| crystal | symmetry | method | remark | cell volume per atom [A^3/atom] | measured |
|---|---|---|---|---|---|
| W5Ta6Ti | Immm, No. 71 | EAM (force field) | - | 17 | - |
| Tl4Hg2SeO | P2/m, No. 10 | r2SCAN | doubtful: it relaxed to a cell whose proportions differ from the given one's by over 8% | 30 | - |
| Ag3Ba2Se2S2 | I4/mmm, No. 139 | PBEsol | - | 24 | - |
| Fe4MoV5 | P4/mmm, No. 123 | PBEsol | - | 12 | - |
| Y2ScCu3 | P4/mmm | r2SCAN+D3(BJ)-ATM | - | 19 | - |
| InY4Se3 | I4/mmm, No. 139 | HSE06 | - | 25 | - |
| Nb2Ta2Ba5O15 | P3m1, No. 156 | r2SCAN | - | 14 | - |
| Sc4TeSe5 | C2, No. 5 | r2SCAN | - | 25 | - |
| MnFeVGeN | Fmmm, No. 69 | PBEsol | doubtful | 11 | - |
| La2CSe | R-3m, No. 166 | HSE06 | - | 25 | - |
| RhCa2 | I4/mcm, No. 140 | r2SCAN+SOC | - | 26 | - |
| PtIr2Fe | I-4m2, No. 119 | PBEsol | - | 14 | - |
| AlGa4Ni5 | P4/mmm, No. 123 | SevenNet-0 (machine-learned potential) | doubtful: it relaxed to a cell whose proportions differ from the given one's by over 8% | 12 | - |
| LiRbO | Pnma, No. 62 | PBEsol | - | 17 | volume = 17.11 Å³/atom (diffraction) |
| TcCs2FCl5 | I4mm, No. 107 | r2SCAN+SOC | - | 30 | - |
| WTi2B2 | P4/mbm, No. 127 | PBEsol | - | 11 | - |
| WSi3O8 | Immm, No. 71 | PET-OMAD-S (machine-learned potential) | - | 9 | - |
| Sn2ZnBeAs4 | I-4, No. 82 | PBEsol | - | 23 | - |
| GeSbSe | C2/m | HSE06+D3 | - | 28 | - |
| Al2Zn2Ca | I4/mmm, No. 139 | r2SCAN | - | 19 | - |
| Bi2SnAuAg4 | P-4m2, No. 115 | PET-MAD-S 1.6 (machine-learned potential) | - | 22 | - |
| Al2Ga3InAs6 | C2, No. 5 | PET-OMat-S (machine-learned potential) | - | 25 | - |
| Nb4Ti | I4/m, No. 87 | r2SCAN+SOC | - | 18 | - |
| InZn2La | Pmma, No. 51 | r2SCAN | - | 22 | - |